Simulation summary

Formula; Space group; System; Functional; Remark; Result; experiment
YBaSi4N7; P63mc, No. 186; at T = 600 K; r2SCAN; -; "frequency at 50% cumulative lattice thermal conductivity for 100 nm grains 87 1/cm; frequency at 90% cumulative lattice thermal conductivity for 100 nm grains 460 1/cm"; -
Al2Se2S; C2/m, No. 12; -; r²SCAN+rVV10; -; "average on-site force constant of Al 155 N/m; average on-site force constant of Se 146 N/m; average on-site force constant of S 124 N/m"; -
GaMg2AgTe4; I-42m, No. 121; -; r2SCAN; -; "refractive index for light polarized perpendicular to the c axis 2.616; refractive index for light polarized along the c axis 2.563"; -
rock-salt CaO; Fm-3m; holes; HSE06+SOC; -; "thermoelectric power at 600 K and a carrier density of 1e+18 cm⁻³ 744 μV/K; thermoelectric power at 600 K and a carrier density of 1e+19 cm⁻³ 546 μV/K; thermoelectric power at 600 K and a carrier density of 1e+20 cm⁻³ 351 μV/K; thermoelectric power at 600 K and a carrier density of 1e+21 cm⁻³ 171 μV/K"; -
YAsS; Pnma, No. 62; -; r2SCAN; -; "average phonon frequency 181 1/cm; first-moment Debye temperature 347 K; largest gap in the phonon spectrum 0 1/cm; zero-point energy 33.7 meV per atom; specific heat at constant volume at 298 K 0.356 J/(g K)"; -
MnCa6N5; P63/mcm, No. 193; at T = 600 K; r2SCAN; -; "lattice thermal conductivity κL 2.6 W/(m K); lattice thermal conductivity κ_pure of isotopically pure material 2.6 W/(m K); lattice thermal conductivity including grain-boundary scattering (100 nm grains) 2.2 W/(m K); lattice contribution to the thermal diffusivity 1.1 mm²/s; CV 2.31 MJ/(m³ K); anharmonic phonon linewidth as a percentage of phonon frequency (weighted by heat capacity) 5.1"; -
tau-Co23B6; -; -; r2SCAN; -; "average Co vibrational frequency ωav 213 1/cm; average B vibrational frequency ωav 511 1/cm"; -
Y2CSe; R-3m, No. 166; at T = 600 K; r2SCAN; -; "frequency at which the normalised accumulated lattice thermal conductivity reaches 50% 96 1/cm; frequency at which the normalised accumulated lattice thermal conductivity reaches 90% 174 1/cm"; -
AlB2-type titanium diboride; -; valence-band holes; r²SCAN+SOC; The undoped crystal's own electrons and holes change the coefficient by 10 μV/K or more up to 10²¹ per cm³ at 300 K, up to 10²¹ at 600 K and up to 10²¹ at 900 K, and the second set's often at heavier doping and lower temperature too. Those values, of which some even have their sign reversed, hang on the overlap, and on giving electrons and holes the same relaxation time. r2SCAN can close a real gap; "thermoelectric power at 300 K and a carrier density of 1e+18 cm⁻³ -18 μV/K; thermoelectric power at 300 K and a carrier density of 1e+19 cm⁻³ -18 μV/K; thermoelectric power at 300 K and a carrier density of 1e+20 cm⁻³ -18 μV/K; thermoelectric power at 300 K and a carrier density of 1e+21 cm⁻³ -21 μV/K"; -
YbCsSe2; P63/mmc, No. 194; -; r²SCAN+rVV10; -; V/N 31.4 Å³ per atom; volume = 30.84 Å³/atom (153 K, diffraction)
LiSbS2; C2/c; -; r2SCAN; -; ΔEf -0.77 eV/atom; -
LiCl (lithium chloride); P63mc, No. 186; -; r2SCAN; -; "longitudinal e_max 0.38 C/m²; largest longitudinal piezoelectric charge coefficient 18.3 pC/N; largest shear component of the piezoelectric strain tensor 24.0 pC/N; absolute value of the hydrostatic piezoelectric charge coefficient 0.8 pC/N; maximum longitudinal g coefficient 356 mV m/N; highest thickness coupling coefficient k_t² 8.3 %"; -
MgSbAsO6; P-31c; at 300 K; r2SCAN; -; "frequency at 50% cumulative lattice thermal conductivity for 100 nm grains 115 1/cm; frequency at 90% cumulative lattice thermal conductivity for 100 nm grains 297 1/cm"; -
AlAsO4 (aluminum arsenate); I-4, No. 82; valence-band holes; HSE06+SOC; The holes are so heavy that they may hop rather than move in bands, which the calculation assumes; "thermoelectric power at 600 K and a carrier density of 1e+18 cm⁻³ 929 μV/K; thermoelectric power at 600 K and a carrier density of 1e+19 cm⁻³ 731 μV/K; thermoelectric power at 600 K and a carrier density of 1e+20 cm⁻³ 532 μV/K; thermoelectric power at 600 K and a carrier density of 1e+21 cm⁻³ 333 μV/K"; -
Ca3TeSe2; P-3m1, No. 164; -; r²SCAN+rVV10; -; "per-axis rms displacement of Ca atoms from equilibrium at 0 K 0.052 Å; per-axis rms displacement of Te atoms from equilibrium at 0 K 0.039 Å; per-axis rms displacement of Se atoms from equilibrium at 0 K 0.044 Å"; -
SrSiAs2; I-42d, No. 122; -; r²SCAN+rVV10 and r²SCAN; -; "electron–LO-phonon coupling constant αe 0.763; electron-polaron binding energy Eb 16 meV; polaron-renormalized electron effective mass 0.45 mₑ; hole Fröhlich coupling constant 0.655; Eb (hole polaron) 14 meV; hole polaron effective mass 0.34 mₑ"; -